Task: estimate the vdW-DF-cx result for an Al dopant on a Si site (AlSi) in Ag2SrGeSi (space group I4mm) (1 in 5).
Answer: DOS within ~0.4 eV of EF 0.346 states/eV per atom

Q: What does LDA give for the (110) AlNiRuNb surface (space group F-43m) (4.3 Å film)?
A: The work function is 4.57 eV.

Task: estimate the HSEsol+SOC result for the (100) Zn3Cd2S3Se2 surface (space group Imm2) (7.9 Å film).
Answer: electron affinity χ 3.76 eV

Task: estimate the r2SCAN+D3(BJ) result for a Bi dopant on a Pb site (BiPb) in 4H-PbI2 (12.5% Bi) (remark: doubtful: the moment doesn't fit the electron count, so bands are partly filled on this k-mesh).
Answer: computed largest energy gap near the Fermi level 1.929 eV and computed energy of the lowest unoccupied state relative to the highest occupied state 0.000 eV
As measured, PbI2 (P63mc) has an optical gap of 2.55 eV (nanostructure, 4 nm, 4 K, exciton photoluminescence peak wavelength).

Q: What does HSE06 give for Ni7Ca3Si2 (space group R-3m)?
A: The DOS within ~0.4 eV of EF is 0.353 states/eV per atom.

Task: estimate the LC-ωPBE result for Zn4Cd3Se7 (space group R3).
Answer: computed largest energy gap near the Fermi level 6.399 eV and computed energy of the lowest unoccupied state relative to the highest occupied state 6.399 eV

Q: What does PBEsol give for Ni2IrGe (space group P4/mmm)?
A: The DOS within ~0.4 eV of EF is 0.885 states/eV per atom.

Task: estimate the HSE06 result for an In dopant on a Ga site (InGa) in chalcopyrite GaAgSe2 (1 in 8).
Answer: substitution energy 0.17 eV

Q: What does PBEsol give for a Ba dopant on a Sr site (BaSr) (3-fold site) in Bi3Sr5 (space group P63/mcm) (1 in 20)?
A: The substitution energy is 0.02 eV.

Q: What does HSE06 give for MgPbS2 (space group C2/m)?
A: The shortest nearest-neighbor distance is 2.617 angstrom.

Task: estimate the r2SCAN result for a K dopant on a Sr site (KSr) in PtYCa2Sr (space group P2/m) (1 in 6) (remark: doubtful: it includes the strain energy of another functional's geometry).
Answer: substitution energy 0.43 eV

Q: What does HSE06 give for a neutral interstitial H atom (H_i) in In6Au4Ba (space group P-6m2) (33-atom cell, from the pure elements) (remark: doubtful: it includes the strain energy of another functional's geometry)?
A: The formation enthalpy is 0.59 eV.

Task: estimate the BEEF-vdW result for a neutral In vacancy (VIn) (site 4 of 6) in In6P2As3Sb (space group P3m1) (36-atom cell).
Answer: DOS within ~0.4 eV of EF 0.392 states/eV per atom

Task: estimate the HSE06 result for the (110) Ga2Ag3Sr surface (space group C2/m) (12.4 Å film).
Answer: DOS within ~0.2 eV of EF 0.409 states/eV per atom

Task: estimate the r2SCAN+rVV10 result for CoMn2O6 (space group C2/m) (remark: not the ground state).
Answer: mean O–neighbor distance (3 nearest neighbors) 1.887 angstrom

Task: estimate the LDA result for the (10-10) WV2 surface (space group P63/mmc) (4.2 Å film).
Answer: work function 4.56 eV